Computed values

crystal, symmetry, case, functional, remark, result, experiment
Pd4Si, Cmmm, -, DFT-LDA, -, average DOS within approximately ±0.2 eV of the Fermi level 0.435 states/eV per atom, -
IrGa, P63/mmc, -, PET-OMAD-S (machine-learned potential), -, E_f -0.15 eV atom⁻¹, "IrGa (Pm-3m): formation enthalpy = -0.4488 eV/atom (298 K, direct synthesis calorimetry)"
BaPo (barium polonide), Fm-3m, -, r2SCAN+D4, -, static dielectric constant ε_0 12.2, -
Mn2OSe, I-42d, -, PBEsol+SOC, not the ground state, largest local spin magnetic moment μ_spin 4.360 μ_B; maximum absolute site-resolved orbital moment m_orb 0.006 μ_B, -
Rb2CuAuC4, Pmmm, at 1 GPa, r2SCAN+D4, -, calculated band gap 1.96 eV, -
Sc6NiPd2Zn3, Cmmm, -, LDA (VWN), -, average DOS within approximately ±0.4 eV of the Fermi level 0.748 states/eV per atom, -
ordered Sn0.5Ge0.5O2, P21212, -, r2SCAN meta-GGA, -, E_f -1.77 eV atom⁻¹, -
LuScV2O8, I-4m2, -, MACE-MPA-0 (machine-learned potential), -, minimum optical phonon frequency ω_min at the Γ point (imaginary modes negative) 102.0 1/cm, -
Na2SrPbI6, R3, -, DFT (PBEsol), without LO-TO splitting, highest phonon wavenumber at q = 0 (without LO–TO splitting) 141 1/cm, -
La3Si2N3O4, I-4m2, -, DFT (PBEsol), -, "elastic constant C33 228.2 GPa; elastic constant C44 129.6 GPa; ν_VRH 0.266; isotropic aggregate V_P 7.042 km s⁻¹; speed of sound (shear waves, polycrystal) 3.978 km s⁻¹; θ_D from elastic constants 581.1 K", -
ZrMgSi, P-6m2, -, DFT (PBEsol), -, calculated band gap 0.00 eV, -
K2Li4BiSb, Pmm2, -0.75% uniaxial strain along [001], HSE06 hybrid DFT, -, "calculated direct gap E_g,dir 1.101 eV; strain energy per atom 0.060 meV/atom; applied uniaxial stress (σ > 0 for tension) -0.092 GPa", -
Y4TiAl5, P4/mmm, -, PET-OMat-S (machine-learned potential), -, incompressibility 69 GPa, -
K2Li2TiSe4, C222, -, r2SCAN+D3(BJ)+SOC, -, directionally averaged hole effective mass (harmonic mean) 0.837 m₀, -
LaInAlSn, Pmmm, -, DFT-LDA, doubtful, average DOS within approximately ±0.2 eV of the Fermi level 0.601 states/eV per atom; Fermi velocity averaged over the Fermi surface 5.545 10⁵ m/s, -
MoCl6, P-31m, at 1.5 GPa, rVV10, -, minimum optical phonon frequency ω_min at the Γ point (imaginary modes negative) 86.60 1/cm, -